DFT results

1. Sr5Fe3F19 in Cc: r2SCAN+U mean atomic volume 13.9 Å^3/atom
2. MgNiCuZn in F-43m: r2SCAN mean atomic volume 13.0 Å^3/atom
3. YAgNiF6 in P-31c: r2SCAN+U mean atomic volume 14.9 Å^3/atom
4. C6H7NO2S in Pc: r2SCAN+rVV10 mean atomic volume 9.6 Å^3/atom; vs observed: volume 10.37 Å³/atom (295 K, diffraction)
5. Tl3CuZn2F9 in C2/m: r2SCAN mean atomic volume 14.1 Å^3/atom
6. CsLi6IrO6 in R-3m: r2SCAN mean atomic volume 10.3 Å^3/atom
7. K4InBr4Cl in I4/m: r2SCAN+rVV10 mean atomic volume 34.2 Å^3/atom
8. CuIn5S8 thiospinel: r2SCAN mean atomic volume 22.1 Å^3/atom
9. KSr2YBr8 in P2/m: r2SCAN+rVV10 mean atomic volume 36.3 Å^3/atom
10. YPt4Al3 in R-3m: r2SCAN mean atomic volume 16.8 Å^3/atom
11. UP2S6 in P42/m: r2SCAN+rVV10 mean atomic volume 25.3 Å^3/atom
12. CuZnSn2As4 in I-4: r2SCAN+rVV10 mean atomic volume 24.2 Å^3/atom
13. K2BaZn2S4 in C2/m: r2SCAN+rVV10 mean atomic volume 27.4 Å^3/atom
14. KYHgS3 in Cmcm: r2SCAN+rVV10 mean atomic volume 25.4 Å^3/atom
15. Ba2LaF8 in Immm: r2SCAN mean atomic volume 15.4 Å^3/atom
16. LiAuF2 in R-3m: r2SCAN mean atomic volume 11.9 Å^3/atom